DFT results

HSE06@PBE gives Cs_{K}⁰ in CsKH2F4 (space group I422) (biaxially strained by +1.6% in the (001) plane, cell of 32 atoms) a calculated largest gap near E_F of 8.824 eV and a calculated energy separation between the highest filled and lowest empty states of 8.824 eV.

Experimentally, undoped Si3N4 (amorphous) has a band gap of 5.0 eV (approximate value). PBE predicts that Ge_{Si} in β-silicon nitride (space group P63/m) (1 of 12 replaced) has a calculated largest gap near E_F of 3.982 eV and a calculated energy separation between the highest filled and lowest empty states of 3.982 eV.

Measurements on undoped ZrO2 (monoclinic, P21/c) find a band gap of 5.83 eV (direct). HSE06 predicts that Ti substituting for Zr in monoclinic ZrO2 (space group P21/c) (1 in 8) has a calculated largest gap near E_F of 4.628 eV and a calculated energy separation between the highest filled and lowest empty states of 4.628 eV.

In the lab, undoped BeO (wurtzite, P63mc) shows a band gap of 10.6 eV. MS2 predicts that Li substituting for Be in wurtzite BeO (space group P63mc) (under +2.4% of biaxial strain in the (0001) plane, 12.5% Li) has a calculated largest gap near E_F of 6.982 eV and a calculated energy separation between the highest filled and lowest empty states of 0.000 eV.

HSE06 gives Cd3HgSTe3 (space group P3m1) a calculated largest gap near E_F of 0.648 eV and a calculated energy separation between the highest filled and lowest empty states of 0.648 eV.

PBEsol predicts that Ti_{Sb} (site 2 of 3) in a sheet of BiSb3Se2Te4 (1 of 6 replaced) (remark: doubtful: the moment doesn't fit the electron count, so bands are partly filled on this k-mesh) has a calculated largest gap near E_F of 0.534 eV and a calculated energy separation between the highest filled and lowest empty states of 0.000 eV.

HSE06@PBE gives HgZn5Se6 (space group Pm) a calculated largest gap near E_F of 1.556 eV and a calculated energy separation between the highest filled and lowest empty states of 1.556 eV.

HSE03 gives a nanosheet of Bi2InSbTe6 a calculated largest gap near E_F of 0.683 eV and a calculated energy separation between the highest filled and lowest empty states of 0.683 eV.

In the lab, Cd0.8Zn0.2Te (alloy, F-43m) shows an optical gap of 1.57 eV (300 K, transmission cut-on energy, optical transmission). LDA gives Br substituting for Te (site 5 of 5) in Cd4ZnTe5 (space group Cm) (1 in 15) a calculated largest gap near E_F of 0.290 eV and a calculated energy separation between the highest filled and lowest empty states of 0.000 eV.

HSE06 predicts that a neutral Se-on-Te antisite in Sb2Se2Te (space group R-3m) (35-atom cell) has a calculated largest gap near E_F of 0.361 eV and a calculated energy separation between the highest filled and lowest empty states of 0.361 eV.

revPBE predicts that Zr_{Sc} in ScGaAl2N4 (space group Pm) (biaxially strained by +3% in the (010) plane ({11-20} in parent hexagonal indices), 1 out of 4 replaced) has a calculated largest gap near E_F of 2.265 eV and a calculated energy separation between the highest filled and lowest empty states of 0.000 eV.

PBEsol gives V_{Cl}⁰ in antifluorite potassium hexachloroplatinate(IV) (36-atom supercell) a calculated largest gap near E_F of 0.519 eV and a calculated energy separation between the highest filled and lowest empty states of 0.519 eV.

PBEsol predicts that a neutral Ga interstitial in GaAl4As4Sb (space group R3m) (40-atom cell) has a calculated largest gap near E_F of 0.657 eV and a calculated energy separation between the highest filled and lowest empty states of 0.000 eV.

Measurements on undoped La2O3 (hexagonal, P-3m1) find a band gap of 5.8 eV. PBE0@PBE predicts that N_{O} (6-fold site) in lanthana (space group P-3m1) (biaxial ε_∥ = -1% on (0001), doping level 1/18) (remark: doubtful) has a calculated largest gap near E_F of 2.591 eV.

Experiment gives undoped PbI2 (P-3m1) a band gap of 2.3 eV. PBE+D3(BJ) predicts that H_{i}⁰ in 2H-lead(II) iodide (space group P-3m1) (biaxially strained by -0.75% in the (0001) plane, cell of 27 atoms) has a calculated largest gap near E_F of 1.448 eV and a calculated energy separation between the highest filled and lowest empty states of 0.000 eV.

r2SCAN predicts that P_{Ge} (next to 3 Ge and 1 Si) in ordered Ge0.75Si0.25 (space group P2/m) (1 of 24 replaced) has a calculated largest gap near E_F of 0.201 eV and a calculated energy separation between the highest filled and lowest empty states of 0.000 eV.